Simulation summary

As measured, K2NiAs2 (Cmcm) has a volume of 26.32 Å³/atom (diffraction). With PBE, we obtain for K2NiAs2 (space group Immm, No. 71) a volume of 28 Å³ per atom. In experiments on Sn (I41/amd), the cohesive energy is 301.2 kJ/mol (sublimation enthalpy at 298 K). In experiments on Sn (white, tetragonal, I41/amd), the density is 7.31 g/cm³ (298 K). With r2SCAN, we obtain for Sn (space group Cmce) a density of 5.70 g/cm³, an energy above competing phases of 109 meV/atom, a cohesive energy of 3.15 eV/atom and a states at Fermi level of 0.05 per eV per atom. With r2SCAN, we obtain for Zr2TaNbB4 (space group Pmm2, No. 25) a volume of 12 Å³ per atom. With r2SCAN, we obtain for TiTa3C4 (space group I4/mmm, No. 139) a formation energy of -0.8 eV per atom. Calculations on Ba5Nb4S15 (space group P63/mmc, No. 194) with HSEsol yield a magnetic moment of 0.0 μB per atom. Calculations on manganese monoxide (MnO) (space group P63/mmc, No. 194) with r2SCAN+U yield a lead of the best altermagnetic order over the best other of 0.2 meV per magnetic atom. Calculations on Cs2CoF5 (space group P4/mmm, No. 123) with r2SCAN+U yield a theoretical band gap of 2.4 eV. With HSE06, we obtain for Lu3O4Cl (space group Cm, No. 8) a theoretical least direct gap of 5.34 eV. In the lab, BiFeO3 (perovskite) shows a saturation moment per atom of 0.01 μB (in a saturating field, 5 K, weak ferromagnetism of canted antiferromagnet, epitaxial film, SQUID magnetometry). With r2SCAN+U, we obtain for BFO (BiFeO3) (space group Pbam, No. 55) a magnetic moment of 0.0 μB per atom. With HSE06, we obtain for CaP4 (space group P21/c) a theoretical least direct gap of 1.71 eV. Calculations on LiMgFeH7 (space group C2221, No. 20) with r2SCAN yield a theoretical band gap of 2.5 eV. Calculations on EuLuAgTe3 (space group Cmcm, No. 63) with r2SCAN+rVV10 yield a formation energy of -1.3 eV per atom. With r2SCAN, we obtain for YNiZn (space group P63/mmc, No. 194) an energy above competing phases of 44 meV/atom and a states at Fermi level of 0.63 per eV per atom. With r2SCAN+U+V, we obtain for CrVCl4 (space group C2/c, No. 15) (element: V) a mean U by linear response in r2SCAN of 4.90 eV and a mean V to the ligands by linear response in r2SCAN of 0.16 eV. Calculations on butter of antimony (SbCl3) (space group Pnma, No. 62) with r2SCAN+D4 yield a magnetic moment of 0.0 μB per atom. With r2SCAN, we obtain for Hf3Nb2N6 (space group P4/mmm, No. 123) a formation energy of -1.5 eV per atom. With r2SCAN, we obtain for Na3La2YGe3 (space group Amm2, No. 38) a formation energy of -0.6 eV per atom. Calculations on Na2BeSi5 (space group I-42d, No. 122) with PBE yield a magnetic moment of 0.0 μB per atom. Calculations on Co3O5(OH) (space group Pmn21) with HSE06 yield a theoretical least direct gap of 0.39 eV. With r2SCAN, we obtain for LuScAs2 (space group R-3m, No. 166) a formation energy of -1.6 eV per atom. Calculations on LiMn3O4 (space group Immm, No. 71) with r2SCAN yield a formation energy of -2.0 eV per atom. Calculations on ZnCo4O8 (space group F-43m, No. 216) with r2SCAN yield a largest atomic moment of 0.33 μB, a magnetisation of 0.18 T, a size of the spin polarisation at Fermi level of 100 % and a lead of parallel spins over the best other order of 13 meV per magnetic atom. With r2SCAN, we obtain for Cs13Fe2O5 (space group P2221, No. 17) a formation energy of -0.8 eV per atom. With PBEsol, we obtain for Au6SeS3 (space group P1, No. 1) (compare: mixture) a volume in PBEsol of 23.33 Å³ per atom and a formation energy in PBEsol of 0.016 eV per atom. Measurements on FeO (R-3m) find a volume of 10.05 Å³/atom (10 K, diffraction). With r2SCAN+U, we obtain for FeO (space group Cmcm) a volume of 10 Å³ per atom. When AlN (P63mc) is measured, the formation enthalpy is -76.5 kcal/mol (298 K). With HSE06, we obtain for aluminum nitride (AlN) (space group Fm-3m, No. 225) a formation energy of -1.4 eV per atom. With r2SCAN+D4, we obtain for Li3BiSeI4 (space group P-3m1, No. 164) a formation energy of -1.1 eV per atom. With HSE06, we obtain for Ba2CuAlS4 (space group Fddd, No. 70) a theoretical band gap of 2.7 eV. With r2SCAN+rVV10, we obtain for Tl2MnO4 (space group P-3m1, No. 164) a formation energy of -1.2 eV per atom. Calculations on Sr2Ag9Ga8 (space group R-3m) with r2SCAN yield a magnetic moment of 0.0 μB per atom. With r2SCAN, we obtain for YRu2B2C (space group I4/mmm, No. 139) (NM calculation) a density of 7.29 g/cm³, a cohesive energy of 6.49 eV/atom and a states at Fermi level of 0.719 per eV per atom. With r2SCAN, we obtain for BaPoO3 (space group P63mc) a formation energy of -1.8 eV per atom.